ZrHfCrSe (Amm2), superlattice, 1/1 stacking | hybrid DFT (HSE06) (remark: doubtful: a missing or small moment may come from starting with too little spin, or none) | density of electronic states g(E) within roughly 0.4 eV on either side of the Fermi level 0.381 states/eV per atom
HfTiSeTe₃ (Pm) | M11-L | density of electronic states g(E) within roughly 0.4 eV on either side of the Fermi level 0.377 states/eV per atom
NbSeS (R3m), superlattice, 1/1 stacking | r2SCAN+rVV10 | density of electronic states g(E) within roughly 0.4 eV on either side of the Fermi level 0.533 states/eV per atom
CoNi (P4/nmm), 2 + 2 superlattice | TM | density of electronic states g(E) within roughly 0.4 eV on either side of the Fermi level 1.064 states/eV per atom | spin polarisation near the Fermi level -69.84 % | maximum local spin moment 1.719 μB [observed: CoNi (alloy, Fm-3m): ordered moment 1.8 μB (for Co, neutron diffuse scattering)]
Au₃GaSe₄ (I-42m) | DFT (r2SCAN) | density of electronic states g(E) within roughly 0.4 eV on either side of the Fermi level 0.499 states/eV per atom
Ti₃Sb (Cmcm) | WC | density of electronic states g(E) within roughly 0.4 eV on either side of the Fermi level 1.114 states/eV per atom
PdAgAuSe (C2/m), superlattice, 2/2 stacking | DFT (r2SCAN) | density of electronic states g(E) within roughly 0.4 eV on either side of the Fermi level 0.258 states/eV per atom
SrNi2Ge (R-3m) | AM05 | density of electronic states g(E) within roughly 0.4 eV on either side of the Fermi level 0.633 states/eV per atom
Au₃CuIn (P3m1) | optB86b-vdW | density of electronic states g(E) within roughly 0.4 eV on either side of the Fermi level 0.345 states/eV per atom
CoPtCu (C2/m) | BEEF-vdW | density of electronic states g(E) within roughly 0.4 eV on either side of the Fermi level 1.018 states/eV per atom | spin polarisation near the Fermi level -64.61 % | maximum local spin moment 1.752 μB
NbMoWAl (P4/mmm), 1 + 1 superlattice | mBEEF | density of electronic states g(E) within roughly 0.4 eV on either side of the Fermi level 0.835 states/eV per atom
NbSe₂ (R-3m) | r2SCAN+D3(BJ) | density of electronic states g(E) within roughly 0.4 eV on either side of the Fermi level 0.525 states/eV per atom